HISS predicts that V5SeS3 in Cm has a calculated band gap Eg of 0.00 eV.
HSE03 gives the (001) surface of Y5Bi4S in I4/m (6.1 Å film) a calculated band gap Eg of 0.00 eV.
HISS predicts that a free-standing 2D crystal of LaH2Cl in R-3m (layer count 1) has a calculated band gap Eg of 3.60 eV.
hybrid DFT (HSE06) gives a (11-20)-oriented Pt3CuAl6 surface in P3m1 (6.3 Å thin film) a calculated band gap Eg of 0.00 eV.
hybrid DFT (HSE06) gives a (11-20)-oriented ordered Mg0.4Cd0.6S0.2Te0.8 surface in R3m (8.9 Å thin film) a calculated band gap Eg of 2.59 eV.
HSE12s gives a (010)-oriented BeCdSe2 surface in Pna21 (11.9 Å thin film) a calculated band gap Eg of 3.22 eV.
hybrid DFT (HSE06) gives a (100)-oriented HfNb2Ga2 surface in P4/mbm (14.0 Å thin film) a calculated band gap Eg of 0.00 eV.
MS1 predicts that RuRh2Ga3 in P4/mmm has a calculated band gap Eg of 0.00 eV.
vdW-DF-cx gives Tl2MnBrCl5 in I4mm a calculated band gap Eg of 0.84 eV.
SOGGA gives the (100) surface of LaNiRuGe2 in I-4m2 (6.1 Å film) a calculated band gap Eg of 0.00 eV.
hybrid DFT (HSE06) gives Lu2Si2O7 in P21/c a calculated band gap Eg of 6.65 eV. Experiment gives Lu2Si2O7 (C2/m) an optical gap of 7.15 eV (10 K, exciton peak in synchrotron VUV luminescence excitation).
DFT (r2SCAN) gives LaRhNiGa2 in P4/nmm a calculated band gap Eg of 0.00 eV.
hybrid DFT (HSE06) gives Pb8Sn2S8TeSe in Amm2 a calculated band gap Eg of 0.96 eV.
hybrid DFT (HSE06) predicts that a (001)-oriented ScCr2Te4 surface in C2/m (12.2 Å thin film) has a calculated band gap Eg of 0.00 eV.
TM predicts that Mo6C2AsP in Amm2 has a calculated band gap Eg of 0.00 eV.
v2-sregTM gives a (010)-oriented MgInBi surface in Pnma (10.0 Å thin film) a calculated band gap Eg of 0.00 eV.
hybrid DFT (HSE06) gives a (100)-oriented TiRh2Si surface in I4/mmm (7.8 Å thin film) a calculated band gap Eg of 0.00 eV.
HISS predicts that a (110)-oriented Mg3BN3 surface in P4/mmm (8.7 Å thin film) has a calculated band gap Eg of 2.11 eV.
DFT (LDA) gives the (11-20) surface of InSn2Te3 in P-3m1 (6.6 Å film) a calculated band gap Eg of 0.00 eV.
hybrid DFT (HSE06) gives Li2ZnGeO4 in Pmn21 a calculated band gap Eg of 5.03 eV.
sX-LDA gives a (101)-oriented TlAlPo2 surface in I4/mcm (10.7 Å thin film) a calculated band gap Eg of 1.17 eV.
hybrid DFT (HSE06) gives a (100)-oriented Sc2Zn2Sn surface in P4/mbm (10.2 Å thin film) a calculated band gap Eg of 0.00 eV.
hybrid DFT (HSE06) gives a (10-11)-oriented ordered YGa1.5Al1.5 surface in R-3m (10.4 Å thin film) a calculated band gap Eg of 0.00 eV.
hybrid DFT (HSE06) predicts that a (110)-oriented PdAgZn2 surface in P4/mmm (6.0 Å thin film) has a calculated band gap Eg of 0.00 eV.